First-principles data

When TiNbAs2Cl2 (P2/m) is calculated with SevenNet-l3i5 (machine-learned potential), the shear modulus (VRH average) is 11.77 GPa, the aggregate Young's modulus Y (VRH) is 29.13 GPa, the highest Γ-point phonon frequency of the simulation cell is 292.8 cm^-1, the ν<sub>VRH</sub> is 0.237, the speed of sound (longitudinal, polycrystalline) is 2.666 km/s and the polycrystalline transverse sound velocity is 1.565 km/s.
When rocksalt GeSe is calculated with PBE, the shear modulus (VRH average) is 44.01 GPa, the aggregate Young's modulus Y (VRH) is 105.2 GPa, the stiffness matrix element C11 is 157.9 GPa, the stiffness matrix element C12 is 7.47 GPa, the stiffness matrix element C44 is 30.27 GPa and the ν<sub>VRH</sub> is 0.196.
When orthorhombic Bi<sub>3</sub>Al<sub>2</sub>Ga (Imm2, No. 44) is calculated with SevenNet-l3i5+D3(BJ) (machine-learned potential), the shear modulus (VRH average) is 9.20 GPa, the aggregate Young's modulus Y (VRH) is 25.66 GPa, the ν<sub>VRH</sub> is 0.395, the speed of sound (longitudinal, polycrystalline) is 2.877 km/s, the polycrystalline transverse sound velocity is 1.198 km/s and the Debye temperature derived from elastic moduli is 126.5 K.
When rhombohedral GeSi<sub>5</sub>C<sub>5</sub>Sn (R3, No. 146) is calculated with PET-OMAD-S (machine-learned potential), the shear modulus (VRH average) is 114.5 GPa, the aggregate Young's modulus Y (VRH) is 279.6 GPa, the stiffness matrix element C11 is 335.0 GPa, the stiffness matrix element C12 is 100.1 GPa, the stiffness matrix element C13 is 71.28 GPa and the stiffness matrix element C33 is 347.7 GPa.
We ran PET-OMat-S (machine-learned potential) on La2RuAlO6 (P4/mmm) and found that its shear modulus (VRH average) is 71.52 GPa, its aggregate Young's modulus Y (VRH) is 190.6 GPa, its stiffness matrix element C11 is 276.7 GPa, its stiffness matrix element C12 is 170.5 GPa, its stiffness matrix element C13 is 107.2 GPa and its stiffness matrix element C33 is 385.8 GPa.
When fluorite-type MgF<sub>2</sub> (Fm-3m, No. 225) is calculated with PBEsol, the shear modulus (VRH average) is 38.24 GPa, the aggregate Young's modulus Y (VRH) is 103.1 GPa, the stiffness matrix element C11 is 279.7 GPa, the stiffness matrix element C12 is 29.21 GPa and the stiffness matrix element C44 is 12.19 GPa. Experiment gives MgF2 (P42/mnm) a shear modulus of 54.7 GPa (298 K, ultrasonic pulse superposition) and a Young's modulus of 114 GPa (polycrystal).
When 3R-WS<sub>2</sub> (R3m, No. 160) is calculated with optB88-vdW, the shear modulus (VRH average) is 40.92 GPa, the aggregate Young's modulus Y (VRH) is 100.6 GPa, the stiffness matrix element C11 is 244.9 GPa, the stiffness matrix element C12 is 58.82 GPa and the stiffness matrix element C13 is 14.88 GPa. Measurements on WS2 (P63/mmc) find a Young's modulus of 302.4 GPa (monolayer).
We ran LDA on half-Heusler NiScSb (F-43m, No. 216) and found that its shear modulus (VRH average) is 75.78 GPa, its aggregate Young's modulus Y (VRH) is 189.1 GPa, its stiffness matrix element C11 is 234.7 GPa, its stiffness matrix element C12 is 70.28 GPa and its stiffness matrix element C44 is 71.77 GPa.
When fcc Ir (Fm-3m) is calculated with MACE-MPA-0 (machine-learned potential), the shear modulus (VRH average) is 227.7 GPa, the aggregate Young's modulus Y (VRH) is 584.0 GPa, the stiffness matrix element C11 is 706.2 GPa, the stiffness matrix element C12 is 317.5 GPa and the stiffness matrix element C44 is 253.2 GPa. In experiments on Ir (Fm-3m), the shear modulus is 209 GPa (fcc), the Young's modulus is 528 GPa (fcc, 293 K), the C11 is 580 GPa (single crystal, 300 K), the C12 is 242 GPa (single crystal, 300 K) and the C44 is 270 GPa (0 K).
When trigonal Hg<sub>2</sub>CdTe<sub>3</sub> (P3m1, No. 156) is calculated with Stillinger-Weber (force field), the shear modulus (VRH average) is 16.15 GPa, the aggregate Young's modulus Y (VRH) is 42.99 GPa, the stiffness matrix element C11 is 66.11 GPa, the stiffness matrix element C12 is 31.77 GPa, the stiffness matrix element C13 is 29.47 GPa and the stiffness matrix element C33 is 68.24 GPa.
When trigonal Ru<sub>2</sub>W (P-3m1, No. 164) is calculated with PET-OMat-S (machine-learned potential), the shear modulus (VRH average) is 67.33 GPa, the aggregate Young's modulus Y (VRH) is 186.8 GPa, the stiffness matrix element C11 is 421.2 GPa, the stiffness matrix element C12 is 257.1 GPa, the stiffness matrix element C13 is 163.6 GPa and the stiffness matrix element C33 is 467.6 GPa.
When rhombohedral BiSbTe<sub>3</sub> (R3m, No. 160) is calculated with LDA, the shear modulus (VRH average) is 25.77 GPa, the aggregate Young's modulus Y (VRH) is 64.15 GPa, the stiffness matrix element C11 is 83.47 GPa, the stiffness matrix element C12 is 21.40 GPa, the stiffness matrix element C13 is 29.58 GPa and the stiffness matrix element C33 is 53.55 GPa.
We ran PET-OMAD-S (machine-learned potential) on hexagonal SnAlZr<sub>4</sub> (P-6m2, No. 187) and found that its shear modulus (VRH average) is 50.74 GPa, its aggregate Young's modulus Y (VRH) is 131.1 GPa, its stiffness matrix element C11 is 180.2 GPa, its stiffness matrix element C12 is 95.99 GPa, its stiffness matrix element C13 is 44.86 GPa and its stiffness matrix element C33 is 213.8 GPa.
When rhombohedral SnGeSeTe (R3m, No. 160) is calculated with MACE-MPA-0 (machine-learned potential), the shear modulus (VRH average) is 13.57 GPa, the aggregate Young's modulus Y (VRH) is 35.12 GPa, the stiffness matrix element C11 is 64.09 GPa, the stiffness matrix element C12 is 20.17 GPa, the stiffness matrix element C13 is 22.02 GPa and the stiffness matrix element C33 is 26.05 GPa.
We ran PET-MAD-S 1.6 (machine-learned potential) on NbMoN2 (P-3m1) and found that its shear modulus (VRH average) is 147.4 GPa, its aggregate Young's modulus Y (VRH) is 373.1 GPa, its stiffness matrix element C11 is 449.4 GPa, its stiffness matrix element C12 is 201.4 GPa, its stiffness matrix element C13 is 135.3 GPa and its stiffness matrix element C33 is 548.2 GPa.
We ran LDA on rhombohedral SiO<sub>2</sub> (R32, No. 155) and found that its shear modulus (VRH average) is 22.13 GPa, its aggregate Young's modulus Y (VRH) is 59.03 GPa, its stiffness matrix element C11 is 67.65 GPa, its stiffness matrix element C12 is 27.14 GPa and its stiffness matrix element C13 is 56.98 GPa. When SiO2 (amorphous, fused quartz) is measured, the shear modulus is 31 GPa (293 K) and the Young's modulus is 73 GPa.
We ran PET-OMAD-S (machine-learned potential) on cubic RbSb<sub>2</sub> (Fd-3m, No. 227) (constrained to the KSb<sub>2</sub> lattice) and found that its shear modulus (VRH average) is 18.53 GPa, its aggregate Young's modulus Y (VRH) is 48.19 GPa, its stiffness matrix element C11 is 63.51 GPa, its stiffness matrix element C12 is 28.71 GPa, its stiffness matrix element C44 is 19.32 GPa and its ν<sub>VRH</sub> is 0.301.
When cubic perovskite AlYO<sub>3</sub> is calculated with PBEsol, the shear modulus (VRH average) is 147.4 GPa, the aggregate Young's modulus Y (VRH) is 360.0 GPa, the stiffness matrix element C11 is 403.3 GPa, the stiffness matrix element C12 is 121.5 GPa and the stiffness matrix element C44 is 151.9 GPa.
We ran PET-OMat-S (machine-learned potential) on Nb5As6 (P63/mcm) and found that its shear modulus (VRH average) is 42.63 GPa, its aggregate Young's modulus Y (VRH) is 109.7 GPa, its stiffness matrix element C11 is 142.1 GPa, its stiffness matrix element C12 is 65.59 GPa, its stiffness matrix element C13 is 63.90 GPa and its stiffness matrix element C33 is 108.1 GPa.
We ran LDA on α-Sn (Fd-3m, No. 227) and found that its shear modulus (VRH average) is 22.98 GPa, its aggregate Young's modulus Y (VRH) is 58.90 GPa, its stiffness matrix element C11 is 66.29 GPa, its stiffness matrix element C12 is 34.17 GPa, its stiffness matrix element C44 is 29.23 GPa and its ν<sub>VRH</sub> is 0.281. Experimentally, it has a C11 of 69 GPa (cubic, single crystal), a C12 of 29.3 GPa (inelastic neutron scattering) and a C44 of 32 GPa (inelastic neutron scattering data). Experimentally, Sn (I41/amd) has a Poisson's ratio of 0.36. Experimentally, Sn (β, I41/amd) has a Young's modulus of 54 GPa. Experimentally, Sn (β-Sn (white), I41/amd) has a shear modulus of 19.9 GPa.
We ran PET-OMat-S (machine-learned potential) on tetragonal Ru<sub>2</sub>WTi (P4/mmm, No. 123) and found that its shear modulus (VRH average) is 107.9 GPa, its aggregate Young's modulus Y (VRH) is 282.9 GPa, its stiffness matrix element C11 is 413.7 GPa, its stiffness matrix element C12 is 146.6 GPa, its stiffness matrix element C13 is 192.2 GPa and its stiffness matrix element C33 is 356.5 GPa.
We ran PBE on cubic CrLiCsO<sub>4</sub> (F-43m, No. 216) and found that its shear modulus (VRH average) is 12.24 GPa, its aggregate Young's modulus Y (VRH) is 32.75 GPa, its stiffness matrix element C11 is 42.42 GPa, its stiffness matrix element C12 is 29.38 GPa and its stiffness matrix element C44 is 18.63 GPa.
When trigonal Al<sub>2</sub>GaP<sub>3</sub> (P3m1, No. 156) is calculated with GFN1-xTB (tight binding), the shear modulus (VRH average) is 36.34 GPa, the aggregate Young's modulus Y (VRH) is 92.11 GPa, the stiffness matrix element C11 is 121.3 GPa, the stiffness matrix element C12 is 42.43 GPa, the stiffness matrix element C13 is 34.67 GPa and the stiffness matrix element C33 is 127.2 GPa.
When trigonal Ga<sub>2</sub>InAs<sub>3</sub> (P3m1, No. 156) is calculated with PBEsol (remark: doubtful), the shear modulus (VRH average) is 31.68 GPa, the aggregate Young's modulus Y (VRH) is 81.38 GPa, the stiffness matrix element C11 is 105.9 GPa, the stiffness matrix element C12 is 46.78 GPa, the stiffness matrix element C13 is 33.05 GPa and the stiffness matrix element C33 is 128.9 GPa.